Simulation summary

## PbMgS2 [P4/mmm]
MACE-MPA-0 (machine-learned potential) results
atomic volume: 23.3 Å^3/atom

## ordered In0.5Al0.5N [R3m]
r2SCAN+rVV10 results
electron effective mass m*: 0.16 m_0

## β′-ZnAu
revTPSS results
density of states within about 0.2 eV of the Fermi energy: 0.230 states/eV per atom

## Zr4CN3 [Pm-3m]
PET-OMAD-S (machine-learned potential) results
atomic volume: 12.0 Å^3/atom

## SnAgLi2 [F-43m]
PET-OMAD-S (machine-learned potential) results
Hill shear modulus: 22.21 GPa
E_Hill: 58.35 GPa
C11: 61.35 GPa
C12: 47.50 GPa
C44: 45.91 GPa
Poisson's ratio ν_H in the Hill approximation: 0.313

## AgCs2SbCl6 double perovskite
GLLB-SC results
calculated E_gap: 2.41 eV

## beta-BiKS2
optB88-vdW results
calculated minimum vertical band gap: 1.716 eV
experiment: BiKS2 (alloy, Fm-3m): band gap 1.23 eV (diffuse reflectance)

## zinc-blende GaAs, +3% biaxial (111) strain at constant perpendicular cell length
DFT (PBEsol) results
strain-induced change in total energy: 20.55 meV per atom
mean biaxial stress (tension positive): 4.454 GPa